- rhombohedral AgNi8In3 (space group R3m), biaxially strained by +1% in the (10-10) plane: r2SCAN meta-GGA V/N 13.4 A^3/atom
- rhombohedral CoPd (space group R-3m): SevenNet-l3i5 (machine-learned potential) V/N 13.5 A^3/atom
- cubic double perovskite strontium aluminum niobate: MACE-MPA-0 (machine-learned potential) V/N 12.2 A^3/atom
- tetragonal La2RhIn8 (space group P4/mmm): r2SCAN meta-GGA V/N 25.3 A^3/atom; vs observed: volume = 24.77 Å³/atom (293 K, diffraction)
- orthorhombic Pt3Zn7 (space group Amm2): PET-OMat-S (machine-learned potential) V/N 14.8 A^3/atom
- BeCdHgTe3 (space group P3m1): DFT-LDA V/N 29.0 A^3/atom
- monoclinic Sc3Te4 (space group C2/m): PET-OMat-S (machine-learned potential) V/N 29.0 A^3/atom
- tetragonal Rh2CoNiAl4 (space group P4mm): r2SCAN meta-GGA V/N 12.4 A^3/atom
- hexagonal Te2Se (space group P6_3mc), +1.5% strain applied along the [0001] axis: r2SCAN+rVV10 V/N 30.8 A^3/atom
- orthorhombic Cs2Au2HfSe4 (space group C222): PET-OMat-S (machine-learned potential) V/N 32.2 A^3/atom
- alpha-CF4 (space group C2/c), at 8 GPa: r2SCAN+D3(BJ) (remark: doubtful: two programs disagree under rVV10) V/N 9.2 A^3/atom; vs observed: CF4 (C2/c) at ambient pressure: volume = 13.28 Å³/atom (diffraction)
- rhombohedral AuCuO2 (space group R-3m): r2SCAN meta-GGA V/N 14.2 A^3/atom
- ilmenite nickel titanium trioxide, at 8 GPa: DFT (PBEsol) V/N 9.5 A^3/atom; vs observed: NiTiO3 (R-3) at ambient pressure: volume = 10.08 Å³/atom (diffraction)
- monoclinic Cu4Zr2Te5S (space group Cm), biaxially strained by +4.5% in the (001) plane: PET-OMAD-S (machine-learned potential) V/N 24.7 A^3/atom
- monoclinic SnPbGe3Si (space group Cc): SevenNet-0 (machine-learned potential) V/N 28.3 A^3/atom
- orthorhombic silver antimony disulfide (AgSbS2) (space group Pnma), biaxially strained by +1% in the (010) plane: HSE06 hybrid DFT V/N 24.3 A^3/atom; vs observed: unstrained AgSbS2 (C2/c): volume = 23.17 Å³/atom (diffraction)
- cubic TiIr2 (space group Fd-3m): r2SCAN meta-GGA V/N 15.7 A^3/atom
- trigonal AuCu3Sn4 (space group P-3m1), -0.5% strain applied along the [11-20] axis: r2SCAN meta-GGA V/N 19.6 A^3/atom
- rhombohedral HfTi2W2N5 (space group R3m): SevenNet-l3i5 (machine-learned potential) (remark: doubtful: it relaxed to a cell whose proportions differ from the given one's by over 8%) V/N 10.4 A^3/atom
- monoclinic SrMoWS6 (space group C2/m): PET-OMAD-S (machine-learned potential) V/N 23.0 A^3/atom
- hexagonal TaZn3 (space group P-6m2): PET-OMat-S (machine-learned potential) V/N 15.9 A^3/atom
- GaAsO3 (space group R3m): HSE06 hybrid DFT V/N 12.5 A^3/atom
- trigonal Nb2MoO6 (space group P-31m): MACE-MPA-0 (machine-learned potential) V/N 12.5 A^3/atom
- cubic AlSe2 (space group Pa-3): rev-vdW-DF2 V/N 20.1 A^3/atom